Simulation summary

[PBEsol+D3(BJ)] Ga6Se5S, Te substitutional on Se (Te_Se) (site 4 of 5) in a sheet, 1 in 15 (remark: doubtful): ionization potential (IP) = 5.7 eV
[r2SCAN] ZrGeO4 (space group I41/amd): average volume per atom = 12 Å³ per atom; vs observed: ZrGeO4 (I41/a): volume = 10.41 Å³/atom (diffraction)